revPBE run on ScInO3 (Pm-3m) finished: mean density of states in a window of roughly ±0.2 eV centred on EF = 0.537 states/eV per atom, G_VRH = 40.91 GPa, E_Hill = 110.0 GPa, single-crystal elastic constant C11 = 220.1 GPa, single-crystal elastic constant C12 = 67.57 GPa, single-crystal elastic constant C44 = 26.24 GPa
PBEsol run on Au3In2Ag (C2/m), pressure: 4 GPa finished: mean density of states in a window of roughly ±0.2 eV centred on EF = 0.276 states/eV per atom
r2SCAN run on Pt3Zn (Pm-3m), at the lattice parameters of Pt3Sn finished: mean density of states in a window of roughly ±0.2 eV centred on EF = 0.976 states/eV per atom, average Fermi velocity = 4.094 10⁵ m/s
PBEsol run on PtRuGeSi (Pmc21) (remark: doubtful) finished: mean density of states in a window of roughly ±0.2 eV centred on EF = 0.110 states/eV per atom
rev-vdW-DF2 run on 1T-CrS2, +1.2% strain applied along the [1-100] axis finished: mean density of states in a window of roughly ±0.2 eV centred on EF = 0.665 states/eV per atom, average Fermi velocity = 2.690 10⁵ m/s, DOS spin polarization near EF = 85.50 %, largest local magnetic moment (spin contribution) = 2.310 μ_B, elastic strain energy = 0.825 meV/atom, uniaxial stress σ (positive in tension) = 1.292 GPa
PBEsol run on PrCuAl3 (I4mm), shear strain of +0.75% between the [110] and [001] directions finished: mean density of states in a window of roughly ±0.2 eV centred on EF = 1.761 states/eV per atom, DOS spin polarization near EF = 82.31 %, largest local magnetic moment (spin contribution) = 1.930 μ_B, elastic strain energy = -1.824 meV/atom, τ = 0.441 GPa
PBEsol run on MnFe6Pt2Pd (P4mm), -0.5% strain applied along the [001] axis finished: mean density of states in a window of roughly ±0.2 eV centred on EF = 0.885 states/eV per atom, DOS spin polarization near EF = -12.15 %, largest local magnetic moment (spin contribution) = 2.895 μ_B, elastic strain energy = 0.136 meV/atom, uniaxial stress σ (positive in tension) = -0.629 GPa
r2SCAN run on Ti2NiZn (P4/mmm), on the lattice of Mn2NiZn finished: mean density of states in a window of roughly ±0.2 eV centred on EF = 1.025 states/eV per atom, average Fermi velocity = 2.434 10⁵ m/s
PBE run on Ti3Al5 (P4/mmm) finished: mean density of states in a window of roughly ±0.2 eV centred on EF = 0.673 states/eV per atom
PBE run on ordered PdGe0.25Si0.75 (Pm) finished: mean density of states in a window of roughly ±0.2 eV centred on EF = 0.280 states/eV per atom
PBEsol run on CoRu (Cmmm), at 6 GPa finished: mean density of states in a window of roughly ±0.2 eV centred on EF = 1.575 states/eV per atom, average Fermi velocity = 3.340 10⁵ m/s, DOS spin polarization near EF = -18.96 %, largest local magnetic moment (spin contribution) = 1.555 μ_B
r2SCAN run on WAsBr, 2D form, -1% in-plane biaxial strain finished: mean density of states in a window of roughly ±0.2 eV centred on EF = 0.192 states/eV per atom
r2SCAN run on VNbS4 (P-6m2) finished: mean density of states in a window of roughly ±0.2 eV centred on EF = 0.459 states/eV per atom, largest local magnetic moment (spin contribution) = 1.098 μ_B
SCAN run on La2Ti2O5Te (P4/mmm) finished: mean density of states in a window of roughly ±0.2 eV centred on EF = 0.401 states/eV per atom
PW91 run on CaCu5-type SrPt5 finished: mean density of states in a window of roughly ±0.2 eV centred on EF = 0.578 states/eV per atom
PBEsol run on L12 PtNi3 finished: mean density of states in a window of roughly ±0.2 eV centred on EF = 1.628 states/eV per atom, average Fermi velocity = 2.543 10⁵ m/s, DOS spin polarization near EF = -61.38 %, largest local magnetic moment (spin contribution) = 0.680 μ_B, intraband plasma frequency ωp (isotropic average) = 6.644 eV, ρ0λ averaged over transport directions = 4.450 10⁻¹⁶ Ω m²
r2SCAN run on cubic ZrN finished: mean density of states in a window of roughly ±0.2 eV centred on EF = 0.327 states/eV per atom, average Fermi velocity = 10.38 10⁵ m/s, G_VRH = 157.0 GPa, E_Hill = 393.2 GPa, single-crystal elastic constant C11 = 559.4 GPa, single-crystal elastic constant C12 = 116.7 GPa; vs experiment: shear modulus 159 GPa (NaCl type), Young's modulus 510 GPa (fcc), C11 471 GPa (295 K, neutron scattering), C12 88 GPa (rock salt)
rSCAN run on Ti4VN5 (Immm) finished: mean density of states in a window of roughly ±0.2 eV centred on EF = 0.497 states/eV per atom
vdW-DF run on TiNbO4 (I-4m2), +2.4% biaxial (001) strain at constant perpendicular cell length finished: mean density of states in a window of roughly ±0.2 eV centred on EF = 0.574 states/eV per atom, DOS spin polarization near EF = 76.72 %, largest local magnetic moment (spin contribution) = 0.502 μ_B, elastic strain energy = 17.66 meV/atom, mean in-plane stress σ∥ (positive = tensile) = 8.625 GPa
PBE run on Ir3Co2Al5 (C2/m) finished: mean density of states in a window of roughly ±0.2 eV centred on EF = 0.376 states/eV per atom, DOS spin polarization near EF = 37.86 %, largest local magnetic moment (spin contribution) = 0.223 μ_B
PBEsol run on β-TaRu finished: mean density of states in a window of roughly ±0.2 eV centred on EF = 1.535 states/eV per atom, average Fermi velocity = 3.480 10⁵ m/s
PW91 run on PdNi3GeSi3 (Pm), biaxially strained by -2.25% in the (100) plane finished: mean density of states in a window of roughly ±0.2 eV centred on EF = 0.272 states/eV per atom
r2SCAN run on NiCu4 (C2/m), +1% biaxial (100) strain at constant perpendicular cell length finished: mean density of states in a window of roughly ±0.2 eV centred on EF = 0.419 states/eV per atom
PBE run on ZrCuSi2 (P4/nmm) finished: mean density of states in a window of roughly ±0.2 eV centred on EF = 0.389 states/eV per atom
r2SCAN run on Nb2CuAl (Pmmm), biaxially strained by -1% in the (001) plane finished: mean density of states in a window of roughly ±0.2 eV centred on EF = 0.533 states/eV per atom, average Fermi velocity = 4.226 10⁵ m/s, elastic strain energy = 2.720 meV/atom, mean in-plane stress σ∥ (positive = tensile) = -2.748 GPa
AM05 run on Ba2PTaO6 (P4/mmm) finished: mean density of states in a window of roughly ±0.2 eV centred on EF = 0.046 states/eV per atom
r2SCAN run on TiNiGe2 (Pmn21) finished: mean density of states in a window of roughly ±0.2 eV centred on EF = 0.434 states/eV per atom
PBEsol run on HgPtO2 (R-3m) finished: mean density of states in a window of roughly ±0.2 eV centred on EF = 0.858 states/eV per atom, average Fermi velocity = 3.599 10⁵ m/s
optB86b-vdW run on MoH (P42/mmc) finished: mean density of states in a window of roughly ±0.2 eV centred on EF = 0.570 states/eV per atom, average Fermi velocity = 4.863 10⁵ m/s
LDA run on MoReS3Te (P3m1), pressure: 2 GPa finished: mean density of states in a window of roughly ±0.2 eV centred on EF = 0.560 states/eV per atom, largest local magnetic moment (spin contribution) = 0.005 μ_B
vdW-DF2 run on BiCrS2Br2 (Pmm2), +2.4% uniaxial strain along [010] finished: mean density of states in a window of roughly ±0.2 eV centred on EF = 0.248 states/eV per atom, DOS spin polarization near EF = 98.76 %, largest local magnetic moment (spin contribution) = 3.209 μ_B
r2SCAN run on KSrWNbO6 (F-43m), at the lattice parameters of KCaWNbO6 finished: mean density of states in a window of roughly ±0.2 eV centred on EF = 0.231 states/eV per atom